First-principles data

DFT (PBEsol) run on fluorite-type SrCl2 (Fm-3m) finished: Poisson's ratio νH in the Hill approximation = 0.327, aggregate compressional wave velocity VP = 4.274 km/s, transverse acoustic velocity vT in polycrystalline form = 2.167 km/s, θD from the mean sound velocity = 239.3 K; vs measured: Poisson's ratio = 0.327 (fluorite, single crystal, 298 K, isotropic Hill average from single-crystal elastic constants, Brillouin scattering), longitudinal speed of sound = 4.307 km/s (fluorite, 300 K, Hill average from single-crystal constants, resonance), transverse speed of sound = 2.168 km/s (fluorite, 300 K, isotropic Hill average from single-crystal constants, pulse ultrasonic elastic constants), Debye temperature = 236.7 K (fluorite, 298 K, from elastic constants, from Hill average velocities, Brillouin scattering elastic constants)
DFT (PBEsol) run on B1 potassium chloride finished: Poisson's ratio νH in the Hill approximation = 0.272, aggregate compressional wave velocity VP = 3.969 km/s, transverse acoustic velocity vT in polycrystalline form = 2.221 km/s, θD from the mean sound velocity = 235.6 K; vs measured: Poisson's ratio = 0.279 (295 K, Voigt-Reuss-Hill average of measured elastic constants), longitudinal speed of sound = 3.92 km/s (300 K, isotropic average from single-crystal constants), transverse speed of sound = 2.183 km/s (rock salt, single crystal, 297 K, Hill average of single-crystal elastic constants, resonance), Debye temperature = 230 K (sylvite)
PET-OMAD-S (machine-learned potential) run on zinc-blende CdS (F-43m) finished: Poisson's ratio νH in the Hill approximation = 0.374, aggregate compressional wave velocity VP = 4.116 km/s, transverse acoustic velocity vT in polycrystalline form = 1.849 km/s, θD from the mean sound velocity = 213.1 K; vs measured: CdS (P63mc): Poisson's ratio = 0.364 (isotropic average of measured elastic constants), longitudinal speed of sound = 4.5 km/s (single crystal, 300 K, piezoelectrically active mode), Debye temperature = 219 K; CdS (hexagonal, class 6mm, P63mc): transverse speed of sound = 1800 m/s (piezoelectrically stiffened shear mode v4D)
DFT (PBEsol) run on tetragonal ordered In₀.₅Al₀.₅P (P4̄m2), biaxial ε∥ = +1.6%, (100) plane finished: Poisson's ratio νH in the Hill approximation = 0.268, aggregate compressional wave velocity VP = 5.746 km/s, transverse acoustic velocity vT in polycrystalline form = 3.234 km/s, θD from the mean sound velocity = 375.4 K